Calculated properties

Task: estimate the PET-OMAD-S (machine-learned potential) result for monoclinic Ga2AlInN2As2 (Pm).
Answer: shear modulus (Hill average) 49.46 GPa, Young's modulus (Hill average) 127.2 GPa, highest zone-centre vibration of the computed cell 629.1 cm⁻¹, energy of mixing from GaAlNAs and GaInNAs in the Pmn21 structure 9.314 meV/atom, Poisson's ratio (Hill average) 0.285 and Vickers hardness (empirical estimate) 7.469 GPa

Task: estimate the hybrid DFT (HSE06) result for tetragonal Zr4AuAg (P4/mmm) (remark: without LO-TO splitting).
Answer: highest zone-center phonon 221 cm⁻¹

Task: estimate the hybrid DFT (HSE06) result for tetragonal ScSF (P4/nmm).
Answer: volume 13.7 Å³ per atom

Q: What does HSE03+SOC give for rhombohedral Ta2Mo3Ni (R-3m)?
A: The theoretical band gap is 0.00 eV.

Task: estimate the PBEsol+U result for ScAuO2 (R-3m).
Answer: volume 13.5 Å³ per atom

Q: What does DFT (r2SCAN) give for hexagonal ScLiO2 (P63/mmc)?
A: The hole mass (harmonic mean over directions) is 1.177 m_e.

Task: estimate the DFT (r2SCAN) result for ScMnPt2 (I4/mmm).
Answer: lowest optical phonon at the zone centre (negative if imaginary) 96.25 cm⁻¹

Task: estimate the PBEsol+D3(BJ) result for alpha-PbO2-type magnesium fluoride (remark: doubtful: it includes the strain energy of another functional's geometry).
Answer: energy relative to the rutile structure 5.25 meV/atom

Q: What does PET-OMAD-S (machine-learned potential) give for tetragonal MgBeSe2 (I-42d)?
A: The volume is 21.0 Å³ per atom.

Q: What does PET-MAD-S 1.6 (machine-learned potential) give for MgZrCuZn (F-43m)?
A: The longitudinal speed of sound in a polycrystal is 5.069 km/s, the transverse speed of sound in a polycrystal is 2.755 km/s and the elastic Debye temperature is 359.1 K.

Q: What does DFT-PBEsol give for monoclinic Rh2Co3Ni (C2/m) (uniaxial strain ε = -1% along [001])?
A: The lowest optical phonon at the zone centre (negative if imaginary) is 128.5 cm⁻¹.

Q: What does vdW-DF3-opt1 give for CdI2-type hafnium diselenide (uniaxial strain ε = +1.6% along [1-100])?
A: The energy relative to the unstrained cell is 2.173 meV/atom and the uniaxial stress, positive in tension is 1.784 GPa.

Q: What does MACE-MPA-0 (machine-learned potential) give for trigonal TiMo3Si2C6 (P3m1)?
A: The lowest optical phonon at the zone centre (negative if imaginary) is -125.2 cm⁻¹.

Q: What does r2SCAN+D3(BJ) give for orthorhombic Y2Na2S2TeSe (Amm2)?
A: The mean electronic relative permittivity is 6.098 and the long-wavelength refractive index (mean over directions) is 2.469.

Q: What does HSE06+D3 give for orthorhombic O (oxygen) (Cmme)?
A: The theoretical smallest direct gap is 2.181 eV.

Task: estimate the hybrid DFT (HSE06) result for orthorhombic CdZn2S2Se (C222).
Answer: lowest optical phonon at the zone centre (negative if imaginary) 33.33 cm⁻¹

Task: estimate the DFT (r2SCAN) result for orthorhombic CuAl7 (Fmmm).
Answer: density 3.416 g/cm³, mean distance to the nearest neighbour 2.746 Å, lattice constant a 5.624 Å, lattice constant b 7.825 Å, lattice constant c 11.15 Å and mean distance from the Cu site to its 12 nearest neighbours 2.774 Å

In experiments on K2Te (Fm-3m), the volume is 46.50 Å³/atom (diffraction).
Task: estimate the DFT (r2SCAN) result for tetragonal K2Te (potassium telluride) (P4/nmm).
Answer: volume 41.9 Å³ per atom

Task: estimate the DSH result for tetragonal Ca4SnTe5 (I4/mmm).
Answer: theoretical band gap 1.11 eV

Task: estimate the HSE03 result for hexagonal ScInTe2 (P63/mmc).
Answer: volume 30.9 Å³ per atom

Q: What does hybrid DFT (HSE06) give for cubic Zn2Si (Fm-3m)?
A: The density of states within about 0.2 eV of the Fermi level is 0.167 states/eV per atom, the mean Fermi velocity is 10.47 10⁵ m/s, the shear modulus (Hill average) is 33.91 GPa, the Young's modulus (Hill average) is 88.56 GPa, the elastic constant C11 is 108.7 GPa and the elastic constant C12 is 59.75 GPa.

Task: estimate the DFT-PBEsol result for tetragonal La6MnZnN2 (I4/mmm) (biaxial ε_∥ = -1.2%, (110) plane) (remark: without LO-TO splitting).
Answer: highest zone-center phonon 395 cm⁻¹

Task: estimate the DFT (LDA) result for Al4P3As (I-42m) (-1.2% uniaxial strain along [001]).
Answer: volume 20.5 Å³ per atom

Q: What does r2SCAN+rVV10 give for rhombohedral Sc2N (R-3m)?
A: The density of states within about 0.2 eV of the Fermi level is 0.751 states/eV per atom.

Q: What does DFT-PBEsol give for monoclinic Pb7Sn3 (C2/m) (biaxial ε_∥ = -2%, (001) plane)?
A: The density of states within about 0.2 eV of the Fermi level is 0.503 states/eV per atom and the mean in-plane stress, positive in tension is -1.287 GPa.

Q: What does DFT-PBEsol give for tetragonal CdNbPd2 (P4/mmm)?
A: The elastic Debye temperature is 331.4 K.

Q: What does PET-OMAD-S (machine-learned potential) give for orthorhombic Ta3GaC (Cmcm)?
A: The bulk modulus is 206 GPa.

Q: What does PET-OMat-S (machine-learned potential) give for trigonal KIrS2 (P3m1)?
A: The formation energy is -0.61 eV per atom.

Task: estimate the r2SCAN+D3(BJ)-ATM result for monoclinic Li4TiSnO6 (C2/m).
Answer: theoretical band gap 3.03 eV

Task: estimate the PET-OMAD-S (machine-learned potential) result for La3Ge (I4/mmm).
Answer: bulk modulus 47 GPa

Task: estimate the DFT (r2SCAN) result for Rb2LiIrI6 (P-3m1).
Answer: highest zone-centre vibration of the computed cell 228.1 cm⁻¹

Q: What does DFT (r2SCAN) give for Sr3ZnMg3Si2 (P-62m) (on the lattice of Sr3ZnAl3Si2)?
A: The resistivity from phonons at 300 K (in the basal plane) is 66.01 μΩ cm, the resistivity from phonons at 300 K (along c) is 48.76 μΩ cm, the electron-phonon coupling constant λ is 0.407 and the electrons' mean free path at 300 K is 5.532 nm.